RuIn3 (P4_2/mnm), +3.6% biaxial strain in the (001) plane / r2SCAN+rVV10 / theoretical lowest direct bandgap: 0.750 eV
HfZr2TiO8 (C222), +0.8% uniaxial strain along [001] / GGA-PBE / theoretical lowest direct bandgap: 3.002 eV
WZ indium monophosphide / GGA-PBE / theoretical lowest direct bandgap: 0.502 eV; vs lab value: InP (P63mc): band gap 1.42 eV (nanostructure, 300 K, photoluminescence)
paraelectric caesium dihydrogen phosphate, -4.5% uniaxial strain along [001] / WC / theoretical lowest direct bandgap: 5.593 eV
Cs2PbO3 (Cmcm) / HSE / theoretical lowest direct bandgap: 2.979 eV
hexagonal gallium mononitride / GGA-PBE / theoretical lowest direct bandgap: 1.611 eV; vs lab value: band gap 3.36 eV (300 K, direct)
lithium indium ditelluride (LiInTe2) (P-4m2) / HSEsol / theoretical lowest direct bandgap: 1.436 eV; vs lab value: LiInTe2 (chalcopyrite, I-42d): band gap 1.46 eV
WTeMo2O12 (P4), -0.75% biaxial strain in the (100) plane / B3LYP / theoretical lowest direct bandgap: 2.250 eV